crystal & symmetry & system & method & remark & result & experiment \\
\hline
Ag$_{2}$CdP$_{2}$S$_{6}$ & C2/c & two-dimensional crystal, 2 layers & HSE03 & - & calculated smallest direct gap 2.843 eV & bulk Ag2CdP2S6 (C2/c): band gap = 2.49 eV (298 K, diffuse reflectance) \\
Ir$_{3}$Ni & Pmmm & neutral Ni vacancy (VNi), 32-atom cell, Ir-rich & DFT-HSE06 & doubtful: it includes the strain energy of another functional's geometry & defect formation energy 1.87 eV & - \\
rock-salt zinc monoxide & - & Pt-on-Zn substitution (PtZn), 1 in 27 & vdW-DF-cx & - & calculated energy gap between occupied and unoccupied states 0.298 eV & - \\
Tl3BO3 & P63/m & - & DFT-HSE06 & - & calculated maximum gap around the Fermi energy 2.112 eV; calculated energy gap between occupied and unoccupied states 2.112 eV & - \\
Ca$_{4}$GeS$_{5}$ & I4 & - & DFT-HSE06 & - & calculated smallest direct gap 3.341 eV & - \\
Ba$_{4}$FeBi$_{3}$O$_{12}$ & Im$\bar{3}$m & neutral O vacancy (VO) (next to 2 Bi), 40-atom cell, from the pure elements & DFT-HSE06 & doubtful: it includes the strain energy of another functional's geometry & defect formation energy 1.68 eV & - \\
L12-ordered CoPt$_{3}$ & - & (111)-oriented surface, 11.1 Å film & optB86b-vdW & - & density of states N(E) averaged over approximately E$_{F}$ ± 0.2 eV 1.512 states/eV per atom; spin polarization near the Fermi level -40.74 %; maximum atom-resolved spin moment 2.014 μ_B & - \\
TaNb$_{2}$Mo$_{9}$ & Immm & - & DFT-PBEsol & - & E$_{f}$ -0.10 eV/atom & - \\
ZrSnTe10 & Amm2 & - & r²SCAN+rVV10 & doubtful: the cell and its end members may not have kept one structure & mixing energy relative to ZrTe$_{5}$ and SnTe$_{5}$ in the Cmcm structure 14.84 meV/atom & - \\
In$_{3}$Ga$_{2}$P$_{2}$Sb$_{3}$ & R3m & - & DFT-PBEsol & - & c$_{44}$ 23.73 GPa; Poisson's ratio (Voigt–Reuss–Hill average) 0.294; theoretical Vickers hardness (H$_{v}$, empirical model) 3.758 GPa; v$_{L}$ (polycrystal) 4.010 km/s; v$_{t}$ (polycrystal) 2.165 km/s; Debye temperature derived from elastic moduli 235.6 K & - \\
Cr$_{2}$Pd$_{3}$Pt$_{5}$ & Pm & - & vdW-DF2 & not the ground state; doubtful: it includes the strain energy of another functional's geometry & mixing energy relative to CrPd$_{4}$ and CrPt$_{4}$ in the I4/m structure -13.96 meV/atom & - \\
RhPd$_{5}$ & Cmmm & (010)-oriented surface, 17.4 Å film & rMS-RPBEl & - & density of states N(E) averaged over approximately E$_{F}$ ± 0.2 eV 1.917 states/eV per atom & - \\